Calculated properties

Crystal; Symmetry; System; experimental value; Method; Remark; Result
hexagonal tin ditelluride; P6₃mc, hexagonal; -; -; rVV10; doubtful: it relaxed to a cell whose proportions differ from the given one's by over 8%; D(E) averaged from about 0.4 eV below to about 0.4 eV above E_F 0.669 states/eV per atom
MoMn2Ga; Fm-3m; -; -; BEEF-vdW; doubtful: it includes the strain energy of another functional's geometry; formation enthalpy 0.01 eV atom⁻¹
monoclinic Pt-Au-Cu compound Pt₃Au₂Cu₄; C2/m, monoclinic; neutral Cu on the Pt site (next to 3 Au, 6 Cu and 3 Pt), 36-atom supercell; -; r2SCAN+SOC; -; D(E) averaged from about 0.4 eV below to about 0.4 eV above E_F 0.418 states/eV per atom
Fe4Pd3Ni; C2/m; (010) surface, 5.4 Å film; -; r²SCAN; -; total magnetic moment per atom 1.79 Bohr magnetons per atom
monoclinic ordered GeSe₀.₂₅Te₀.₅S₀.₂₅; Cm, monoclinic; -; -; PET-MAD-S 1.6 (machine-learned potential); -; Θ_D (elastic) 204.0 K
tetragonal Y-Pd-Sn compound YPd₅Sn; P4/mmm, tetragonal; neutral Pd on the Sn site, 28-atom cell, μ_i = μ_i(pure element); -; r2SCAN+SOC; -; formation energy E_f 2.82 eV
ScPdCuSn; F-43m; (110) surface, 9.1 Å film; -; BLYP; doubtful: it includes the strain energy of another functional's geometry; surface energy σ 0.77 J/m^2
orthorhombic LaLuCr₂CSi₂; Cmcm, orthorhombic; -; -; OFR2; doubtful: it includes the strain energy of another functional's geometry; La₂Cr₂CSi₂–Lu₂Cr₂CSi₂ mixing energy (I4/mmm endmembers as reference) 27.36 meV per atom
tetragonal ordered Cd₀.₅Zn₀.₅SiP₂; I4̄, tetragonal; substitutional Au impurity at the Cd site, 1 of 5 replaced; -; LDA; doubtful; "total magnetization of the cell 0.235 Bohr magnetons; maximum atom-resolved spin moment 0.046 Bohr magnetons"
magnesium platinum palladium boride (Mg₂Pt₄Pd₂B); -; (101) film, ~9 Å thick ({111} of the parent cubic lattice), outermost Mg replaced by Cd; -; HSE; -; vacuum work function 5.00 eV
YNiAl5; P4/mmm; Sc substituting for Y, 1 in 4; -; r²SCAN; -; substitution energy E_sub -0.11 eV
tetragonal scandium rhodium zinc boride (Sc₂Rh₅ZnB₂); P4/mbm, tetragonal; substitutional Ga impurity at the B site, 1 of 8 replaced; -; SOGGA11; -; D(E) averaged from about 0.4 eV below to about 0.4 eV above E_F 0.380 states/eV per atom
rhombohedral titanium silicide (Ti₅Si); R32, rhombohedral; neutral interstitial N atom, 24-atom simulation cell, Ti-rich chemical potentials; -; HSE; doubtful: it includes the strain energy of another functional's geometry; formation energy E_f -2.17 eV
monoclinic Ti₂MoSeTe₅; Cm, monoclinic; -; -; HSE12; -; theoretical VBM–CBM gap 0.00 eV
Na5LiO6; R32; -; -; optB88-vdW; -; cell volume per atom 12.2 A^3/atom
Fe5Co6Al; Immm; -; -; GGA-PBEsol; -; min. optical phonon freq. at Γ (imag. as negative) 132.7 cm⁻¹
monoclinic palladium platinum nickel silicide (PdPtNi₂Si₄); Pm, monoclinic; -; -; r²SCAN; -; "average distance from Pt to its 10 nearest neighbors 2.620 Å; average distance from Pd to its 10 nearest neighbors 2.621 Å"
orthorhombic calcium stannate; Pnma, orthorhombic; (1 0 0)-oriented surface, 8.5 Å slab; CaSnO3 (Pnma): ionisation energy = 8.305 eV (film, 12 nm, in situ UPS); N12; -; E_vac − E_VBM 6.09 eV
monoclinic ordered CaZn₀.₅Cd₀.₅As; P2/m, monoclinic; -; -; MACE-MPA-0 (machine-learned potential); -; Θ_D (elastic) 233.0 K
trigonal mercury tin sulfide (HgSnS); P3m1, trigonal; (112̄0)-oriented surface, 3.9 Å slab; -; HSE12; -; electron affinity χ 3.51 eV
monoclinic potassium cadmium chloride (K₂CdCl₄); C2/m, monoclinic; -; -; HSE; -; cell volume per atom 28.5 A^3/atom
monoclinic Hf₂VPd₂Ni₂As₄; Pm, monoclinic; substitutional Zn impurity at the Pd site (10-fold site), 1 of 6 replaced; -; GGA-PBEsol; -; "D(E) averaged from about 0.4 eV below to about 0.4 eV above E_F 0.492 states/eV per atom; degree of spin polarisation around E_F 21.57 %; total magnetization of the cell 3.707 Bohr magnetons; maximum atom-resolved spin moment 1.284 Bohr magnetons"
MgScRuIrZn2; P1; -; -; SOGGA; doubtful: it includes the strain energy of another functional's geometry; Mg₂RuIrZn₂–Sc₂RuIrZn₂ mixing energy (Amm2 endmembers as reference) -20.32 meV per atom
tetragonal silver aluminate; I4̄2d, tetragonal; neutral Ag self-interstitial, 32-atom supercell; -; r²SCAN; doubtful: the result may have an error that comes from the set-up or the analysis; maximum change in position of a host atom 2.515 Å
orthorhombic ordered InP₀.₇₅As₀.₂₅; Pmm2, orthorhombic; substitutional S impurity at the As site, 1 of 4 replaced; -; vdW-DF-cx; doubtful: it includes the strain energy of another functional's geometry; substitution energy E_sub -0.10 eV
La2BiSbO4Te2; Amm2; -; -; r²SCAN; -; "direction-averaged hole mass m_h (harmonic mean) 0.822 m_e; maximum zone-centre vibrational frequency of the computational cell 508.3 cm⁻¹; LaBiO₂Te–LaSbO₂Te mixing energy (I4mm endmembers as reference) -13.14 meV per atom"
YTl2BiS4; P2/m; neutral S-on-Bi antisite, 32-atom cell, from the pure elements; -; PET-MAD-S 1.6 (machine-learned potential); -; formation energy E_f 2.71 eV
tetragonal Ba-Pt-In compound BaPt₄In₆; I4̄2m, tetragonal; (0 0 1)-oriented surface, 10.0 Å slab; -; r²SCAN; -; vacuum work function 4.10 eV
ScAg8; I4/mmm; (100) surface, 8.6 Å film; -; r2SCAN+SOC; -; surface energy σ 1.07 J/m^2
Ti4Fe3Pd; P4/mmm; neutral Pd vacancy, 32-atom cell, from the pure elements; -; GGA-PBEsol; -; formation energy E_f 1.26 eV
tetragonal Pt-Pd-Sn compound PtPd₁₂Sn₃; P4/mmm, tetragonal; -; -; r²SCAN; -; "a-axis lattice constant 4.000 Å; c-axis length 15.75 Å"
hexagonal scandium nickel gallium germanide (Sc₃NiGa₃Ge₂); P6̄2m, hexagonal; -; -; SevenNet-0 (machine-learned potential); -; "elastic stiffness constant C44 27.48 GPa; Poisson's ratio (Voigt–Reuss–Hill average) 0.381; longitudinal sound speed in the polycrystalline material 4.544 km s⁻¹; S-wave velocity of the polycrystalline material 1.995 km s⁻¹; Θ_D (elastic) 261.4 K"